Task: estimate the r²SCAN+rVV10 result for AsAuFr$_{2}$ (space group Cmcm, No. 63).
Answer: volume 37.4 Å³ per atom

Q: What does r²SCAN give for AuGaSr$_{2}$ (space group Amm2, No. 38)?
A: The volume is 30.4 Å³ per atom.

Task: estimate the r²SCAN result for Ag$_{2}$Sn$_{2}$Sr$_{3}$ (space group Pbcm, No. 57).
Answer: volume 29.9 Å³ per atom

Q: What does r²SCAN give for C$_{3}$HfTi$_{2}$ (space group P$\bar{3}$m1, No. 164)?
A: The volume is 10.9 Å³ per atom.

Q: What does r²SCAN+rVV10 give for As$_{2}$Na$_{3}$Ra (space group Immm, No. 71)?
A: The volume is 28.0 Å³ per atom.

Task: estimate the r²SCAN result for La2YRh (space group Cmcm).
Answer: volume 30.0 Å³ per atom

Task: estimate the r²SCAN+rVV10 result for AgHN$_{2}$O$_{6}$ (space group C2/c, No. 15).
Answer: volume 11.1 Å³ per atom

Task: estimate the r²SCAN result for KEuPd4 (space group F-43m).
Answer: volume 19.6 Å³ per atom

Experimentally, FeP4 (C2221) has a volume of 14.13 Å³/atom (diffraction).
Task: estimate the r²SCAN result for FeP$_{4}$ (space group C2/c, No. 15).
Answer: volume 14.5 Å³ per atom

Q: What does r²SCAN+rVV10 give for Au$_{3}$Ba$_{2}$Sb$_{4}$Sn (space group P$\bar{4}$m2, No. 115)?
A: The volume is 27.8 Å³ per atom.

Q: What does r²SCAN give for Sc2Ge3 (space group Immm)?
A: The volume is 18.9 Å³ per atom.

Q: What does r²SCAN+rVV10 give for Ag$_{2}$GePbSe$_{4}$ (space group I222, No. 23)?
A: The volume is 24.8 Å³ per atom.